{"formula": "Ti3MoSi3Ge", "sg": "Pm", "case": "+1% biaxial strain in the (001) plane", "xc": "PBEsol", "maximum first-shell bond length around titanium [Å]": 2.969, "lattice strain Δd/d0 of the (001) planes [%]": -0.864}
{"formula": "w-AlN", "case": "uniaxial [0001] strain of -1.2%", "xc": "PBE+D3(BJ)", "cell volume per atom [Å^3/atom]": 10, "experimental value": "unstrained AlN (P63mc): volume = 10.43 Å³/atom (diffraction)"}
{"formula": "orthorhombic Fe₂PtNi", "sg": "No. 65", "case": "ε_biax = -3% in the (010) plane", "xc": "PBE", "magnetization M [μB per atom]": 1.6}
{"formula": "AlB2-type NbB2", "sg": "P6/mmm", "xc": "PBE", "formation energy [eV per atom]": -0.7, "experimental value": "formation enthalpy = -251.2 kJ/mol, or -0.8678 eV/atom (298 K)"}
{"formula": "monoclinic Mo₃Ti₄N₇", "sg": "No. 12", "xc": "r2SCAN", "density of states within about 0.4 eV of the Fermi energy [states/eV per atom]": 0.342}
{"formula": "rhombohedral MgTiO₃", "sg": "No. 148", "case": "using the CdTiO₃ cell parameters", "xc": "PBEsol", "remark": "without LO-TO splitting", "highest Γ-point phonon frequency [cm^-1]": 640, "experimental value": "unstrained MgTiO3 (R-3): highest zone-centre phonon = 714 cm⁻¹ (powder, 293 K, Raman spectroscopy)"}
{"formula": "orthorhombic ordered Na₀.₅Li₀.₅AlSe₂", "sg": "No. 20", "xc": "MACE-MPA-0 (machine-learned potential)", "cell volume per atom [Å^3/atom]": 26}
{"formula": "HfN", "sg": "P63/mmc", "case": "-1% biaxial strain in the (0001) plane", "xc": "PBEsol", "cell volume per atom [Å^3/atom]": 11, "experimental value": "unstrained HfN (Fm-3m): volume = 11.53 Å³/atom (diffraction)"}
{"formula": "Bi₅SbTe₉", "case": "atomically thin sheet, +1% equibiaxial in-plane strain", "xc": "HSEsol", "theoretical band gap [eV]": 1.1}
{"formula": "CuAu-I-type GaAs₀.₅Sb₀.₅", "xc": "PBEsol", "cell volume per atom [Å^3/atom]": 26}
{"formula": "IrRh2NiAl4", "sg": "Pmm2", "xc": "PBEsol", "formation energy [eV per atom]": -0.9}
{"formula": "rhombohedral CoPt₂Al", "sg": "No. 160", "xc": "PET-OMat-S (machine-learned potential)", "G_Hill [GPa]": 73.84, "modulus of elasticity (Hill average) [GPa]": 195.6, "second-order elastic constant C11 [GPa]": 300.5, "second-order elastic constant C12 [GPa]": 141.9, "second-order elastic constant C13 [GPa]": 110.5, "second-order elastic constant C33 [GPa]": 346.5}
{"formula": "AuCl", "case": "atomically thin sheet, +0.5% equibiaxial in-plane strain", "xc": "PBE+D3", "elastic strain energy [meV atom⁻¹]": -0.040, "average in-plane stress σ2D (+ tensile, − compressive) [N/m]": 0.091}
{"formula": "MoSSe", "sg": "P-6m2", "case": "+0.75% biaxial strain in the (0001) plane", "xc": "GFN1-xTB (tight binding)", "remark": "doubtful: it relaxed to a cell whose proportions differ from the given one's by over 8%", "lowest optical phonon frequency at Γ (imaginary shown as negative) [cm^-1]": 17.32}
{"formula": "rhombohedral ordered Sc₀.₆Al₀.₄N", "sg": "No. 166", "xc": "AM05", "theoretical band gap [eV]": 0.4}
{"formula": "tetragonal Ag₂PdSiO₄", "sg": "No. 119", "xc": "AM05", "cell volume per atom [Å^3/atom]": 12}
{"formula": "hexagonal NiB", "sg": "No. 194", "case": "ε_biax = +3% in the (0001) plane", "xc": "PET-OMat-S (machine-learned potential)", "cell volume per atom [Å^3/atom]": 9, "experimental value": "unstrained NiB (Cmcm): volume = 8.02 Å³/atom (diffraction)"}
{"formula": "tetragonal ordered ZrGe₀.₅Si₀.₅O₄", "sg": "No. 82", "xc": "PBE", "electron effective mass m* [mₑ]": 1.58}
{"formula": "trigonal Pb₂CdTe₃", "sg": "No. 164", "xc": "PBE", "second-order elastic constant C33 [GPa]": 58.93, "second-order elastic constant C44 [GPa]": 18.22, "Poisson's ratio (Voigt–Reuss–Hill average)": 0.327, "vL (polycrystal) [km s⁻¹]": 2.868, "transverse sound velocity vt of the polycrystalline aggregate [km s⁻¹]": 1.453, "θD^el [K]": 151.1}
{"formula": "TaVN2", "sg": "Imm2", "case": "-3% uniaxial strain along [010]", "xc": "PET-OMAD-S (machine-learned potential)", "cell volume per atom [Å^3/atom]": 9}
{"formula": "TiSiO4", "sg": "Cmmm", "case": "+3% biaxial strain in the (001) plane", "xc": "LDA", "maximum first-shell bond length around silicon [Å]": 1.861, "lattice strain Δd/d0 of the (001) planes [%]": -1.528}
{"formula": "orthorhombic HfZrRu₃N₅", "sg": "No. 44", "xc": "PET-OMat-S (machine-learned potential)", "formation energy [eV per atom]": -0.5}
{"formula": "monoclinic ordered SnS₀.₂₅Se₀.₂₅Te₀.₅", "sg": "No. 6", "case": "using the Cd₄SSeTe₂ cell parameters", "xc": "rev-vdW-DF2", "⟨dNN⟩ [Å]": 2.813, "average Sn-site bond length (first coordination sphere) [Å]": 2.940}
{"formula": "WMo3O12", "sg": "Pm", "case": "-1% biaxial strain in the (001) plane", "xc": "rev-vdW-DF2", "electron effective mass m* [mₑ]": 0.77}
{"formula": "PbSiGe2", "sg": "P3m1", "case": "-1% biaxial strain in the (11-20) plane", "xc": "PBEsol", "length of lattice vector a [Å]": 4.135, "length of lattice vector c [Å]": 13.73, "crystallographic density Dx [g/cc]": 6.156, "⟨dNN⟩ [Å]": 2.489, "shortest Pb–neighbor distance in the first coordination shell [Å]": 2.605, "maximum first-shell bond length around lead [Å]": 2.711}
{"formula": "Cs2PbCdCl6", "sg": "P4/mmm", "case": "-0.5% biaxial strain in the (001) plane", "xc": "PBEsol", "direction-averaged hole mass mh (harmonic mean) [mₑ]": 0.232, "elastic strain energy [meV atom⁻¹]": 0.469, "mean in-plane stress σ∥ (positive = tensile) [GPa]": -0.337}
{"formula": "hexagonal FePd", "sg": "No. 187", "xc": "revTPSS", "cell volume per atom [Å^3/atom]": 13}
{"formula": "trigonal ordered In₀.₁₂₅Ga₀.₈₇₅Se", "sg": "No. 156", "xc": "MACE-MPA-0+D3(BJ) (machine-learned potential)", "G_Hill [GPa]": 19.79, "modulus of elasticity (Hill average) [GPa]": 49.57, "second-order elastic constant C11 [GPa]": 83.21, "second-order elastic constant C12 [GPa]": 26.16, "second-order elastic constant C13 [GPa]": 12.39, "second-order elastic constant C33 [GPa]": 47.58}
{"formula": "W4MoC5", "sg": "Cm", "case": "-1% uniaxial strain along [010]", "xc": "r2SCAN", "density of states within about 0.2 eV of the Fermi energy [states/eV per atom]": 0.147, "elastic strain energy [meV atom⁻¹]": 2.128, "axial stress under uniaxial loading (tensile positive) [GPa]": -6.615}
{"formula": "HfZrO4", "sg": "P-4m2", "case": "+4.5% biaxial strain in the (001) plane", "xc": "revPBE", "theoretical band gap [eV]": 3.5}
{"formula": "Cs2SnI6", "sg": "Fm-3m", "case": "+2% uniaxial strain along [001]", "xc": "PBE+D3(BJ)", "elastic strain energy [meV atom⁻¹]": 0.342, "axial stress under uniaxial loading (tensile positive) [GPa]": 0.161}
{"formula": "tetragonal Al₂GaAs₃", "sg": "No. 119", "case": "ε_biax = +2% in the (110) plane", "xc": "SCAN", "theoretical smallest direct gap [eV]": 1.419}